## trigonal SiGe2 in #156
PET-OMAD-S (machine-learned potential) results
V/N: 21.8 A^3/atom

## tetragonal In2GaSb3 in #119
DFT-PBEsol results
arithmetic mean of the Voigt and Reuss shear moduli: 22.55 GPa
E_VRH: 57.99 GPa
C11: 78.48 GPa
C12: 21.85 GPa
C13: 34.85 GPa
C33: 66.12 GPa

## Tl2InI3 in Cmmm
DFT-PBEsol results
formation energy: -0.66 eV/atom

## monoclinic ordered Hf0.5Zr0.5TaTe4 in #10, +2.4% uniaxial strain along [010], other dimensions held
PBE+D3(BJ) results
calculated bandgap energy: 0.00 eV

## cubic YAg in #221
DFT-r2SCAN results
bulk elastic modulus: 72 GPa
measured: bulk modulus 70.1 GPa (single crystal, from measured single-crystal elastic constants)

## hexagonal WS2 in #194, +1.2% biaxial strain in the (0001) plane
PBE+D3(BJ) results
V/N: 17.8 A^3/atom
measured: unstrained WS2 (P63/mmc): volume 17.68 Å³/atom (diffraction)

## Sr2AlTaO6 in R-3
SevenNet-l3i5 (machine-learned potential) results
formation energy: -3.07 eV/atom

## rhombohedral RhAl in #166
DFT-r2SCAN results
V/N: 13.9 A^3/atom

## hexagonal TaWTe4 in #187
optB88-vdW results
DOS near EF (about ±0.2 eV): 0.503 states/eV per atom

## trigonal GeTaCSn in #156
SevenNet-l3i5 (machine-learned potential) results
remark: without LO-TO splitting
highest optical phonon frequency at Γ: 582 cm^-1

## Pb2ZrTiO6 in P4/mmm, started as P4/mmm
SevenNet-l3i5 (machine-learned potential) results
formation energy: -2.32 eV/atom

## monoclinic RuCo2NiSi8 in #8, at 4 GPa
DFT (LDA) results
DOS near EF (about ±0.4 eV): 0.344 states/eV per atom

## tetragonal CuGaSe2 in #123
DFT-PBE results
V/N: 18.8 A^3/atom
measured: CuGaSe2 (I-42d): volume 21.76 Å³/atom (293 K, diffraction)

## hexagonal MoN in #194
DFT-PBEsol results
total DOS at the Fermi energy: 0.363 states/eV per atom

## cubic NiWMoAl in #216
DFT-PBE results
lowest optical-branch frequency at the BZ center (negative for an imaginary mode): 170.3 cm^-1

## tetragonal PtNiGeSi in #99
PET-OMat-S (machine-learned potential) results
bulk elastic modulus: 149 GPa

## monoclinic Cd2ZnS2Se in #8
Stillinger-Weber (force field) results
V/N: 24.0 A^3/atom

## cubic La2FeHfS6 in #225
DFT-PBEsol results
remark: doubtful: the gap is so narrow that the bands may be crossed or inverted
calculated bandgap energy: 0.07 eV

## orthorhombic CaMoO3 in #63, -1.5% biaxial strain in the (001) plane
PET-OMat-S (machine-learned potential) results
remark: doubtful: it relaxed to a cell whose proportions differ from the given one's by over 8%
V/N: 12.0 A^3/atom
measured: unstrained CaMoO3 (Pnma): volume 11.84 Å³/atom (diffraction)

## monoclinic CoNiAu2Sn4 in #12
SevenNet-l3i5 (machine-learned potential) results
bulk elastic modulus: 94 GPa

## monoclinic Nb2VN3 in #12, +3% biaxial strain in the (001) plane
DFT-r2SCAN results
calculated bandgap energy: 0.00 eV

## fcc Ti
DFT (LDA) results
DOS near EF (about ±0.2 eV): 1.749 states/eV per atom
average Fermi velocity: 3.416 10⁵ m/s

## trigonal Co2NiSi6 in #164
PET-OMAD-S (machine-learned potential) results
V/N: 12.6 A^3/atom

## ZB InAs
PBE0 results
calculated bandgap energy: 0.75 eV
measured: band gap 0.36 eV (sphalerite, at Γ)

## cubic TiSi2 in #225
DFT-PBEsol results
ρ: 3.411 g/cm3
mean NN distance: 2.543 Å
unit-cell parameter a: 5.873 Å
mean bond length between the Ti site and its 8 nearest neighbours: 2.543 Å
measured: TiSi2 (Fddd): density 4 g/cm³ (300 K)

## orthorhombic Sc6GaN7 in #71, +0.5% biaxial strain in the (100) plane
DFT-PBE results
calculated direct band gap: 0.491 eV

## orthorhombic Co2RuNi in #65
DFT-PBE results
DOS near EF (about ±0.2 eV): 1.377 states/eV per atom
average Fermi velocity: 2.933 10⁵ m/s
spin polarisation of the electronic states near the Fermi level: -17.81 %
maximum atom-resolved spin moment: 1.325 μB

## MgAs2O6 in P42/mnm
SCAN results
me*: 0.29 m₀

## rhombohedral ordered Sn0.5Ge0.5Te in #160, +2% biaxial strain in the (0001) plane
PET-MAD-S 1.6 (machine-learned potential) results
V/N: 30.8 A^3/atom

## Nowotny–Juza LiMgAs, +0.75% uniaxial strain along [001]
DFT-PBE results
ρ: 2.940 g/cm3
mean NN distance: 2.690 Å
shortest Li–X distance (X in the first shell): 2.690 Å
d_max from Li to its first coordination shell: 2.690 Å
average lateral strain: -0.149 %

## trigonal InScO3 in #156, +2.4% biaxial strain in the (11-20) plane
DFT-r2SCAN results
V/N: 12.1 A^3/atom

## hexagonal Hf4AlN3 in #194, -0.5% biaxial strain in the (0001) plane
DFT-PBEsol results
(0001) out-of-plane strain: 0.387 %